Simulation summary

- Ti$_3$VO$_8$ in Immm, +0.5% [010] uniaxial strain: DFT-PBE V/N 10.6 Å³/atom
- TiTa2Nb2N5 in C2/m, +3% biaxial strain in the (010) plane: DFT-PBEsol V/N 10.8 Å³/atom
- K2TeCl3I3 in R3m: PET-OMat-S (machine-learned potential) V/N 41.0 Å³/atom
- Mo2N in I41/amd, +1% biaxial strain in the (001) plane: DFT-PBEsol V/N 11.9 Å³/atom; vs expt.: unstrained Mo2N (I41/amd): volume = 11.76 Å³/atom (diffraction)
- hcp magnesium metal, 8 GPa: RPBE+D3 V/N 19.5 Å³/atom; vs expt.: Mg (P63/mmc) at ambient pressure: volume = 23.24 Å³/atom (diffraction)
- SnGe$_2$C$_2$ in R3m: PET-OMAD-S (machine-learned potential) V/N 15.3 Å³/atom
- CrGeTe3 in R-3: DFT (LDA) V/N 26.6 Å³/atom; vs expt.: volume = 27.36 Å³/atom (270 K, diffraction)
- Cd4TeSe2S in P-42m: PW91 V/N 30.6 Å³/atom
- indium germanate (In$_2$Ge$_2$O$_7$) in Fd$\bar{3}$m: PET-OMat-S (machine-learned potential) V/N 11.0 Å³/atom; vs expt.: In2Ge2O7 (C2/m): volume = 12.73 Å³/atom (300 K, diffraction)
- CoCu in R-3m: DFT-PBEsol V/N 10.9 Å³/atom
- zinc-blende GaAs in F-43m, +1.5% biaxial strain in the (001) plane: DFT-r2SCAN V/N 23.1 Å³/atom; vs expt.: unstrained GaAs (F-43m): volume = 22.59 Å³/atom (diffraction)
- lead(II) sulfide (PbS) in P6$_3$mc: DFT (LDA) V/N 25.4 Å³/atom; vs expt.: PbS (Fm-3m): volume = 25.91 Å³/atom (150 K, diffraction)
- Nb$_8$C$_5$N in Cmmm, -1.5% (010) biaxial strain: PET-OMat-S (machine-learned potential) V/N 12.4 Å³/atom
- niobium(V) oxide (Nb$_2$O$_5$) in P2/m: MACE-MPA-0 (machine-learned potential) (remark: doubtful) V/N 14.5 Å³/atom; vs expt.: Nb2O5 (C2/c): volume = 11.91 Å³/atom (diffraction)
- ZrWB$_4$ in P$\bar{6}$m2: PET-MAD-S 1.6 (machine-learned potential) V/N 10.1 Å³/atom
- 2H-zinc(II) selenide: DFT-PBEsol V/N 22.5 Å³/atom; vs expt.: volume = 22.39 Å³/atom (diffraction)
- WMo$_2$Al in Ama2, -1.2% [001] uniaxial strain: DFT-r2SCAN V/N 15.2 Å³/atom
- GaGe in I-4m2: PBEsol+SOC V/N 18.1 Å³/atom
- titanium orthosilicate (TiSiO$_4$) in P2/c, 8 GPa: DFT-PBEsol V/N 9.5 Å³/atom
- CrCoAs in P4/nmm: DFT (LDA) V/N 12.0 Å³/atom
- SnBiSbSe$_4$ in R3m: optB86b-vdW V/N 27.7 Å³/atom
- HfC in P63/mmc, started as wurtzite: PET-MAD-S 1.6 (machine-learned potential) V/N 14.9 Å³/atom
- SnSi$_4$Ge$_5$ in Imm2, +1% (001) biaxial strain: DFT-PBEsol V/N 22.7 Å³/atom
- Ti2CN in P4/mmm: GFN1-xTB (tight binding) V/N 9.5 Å³/atom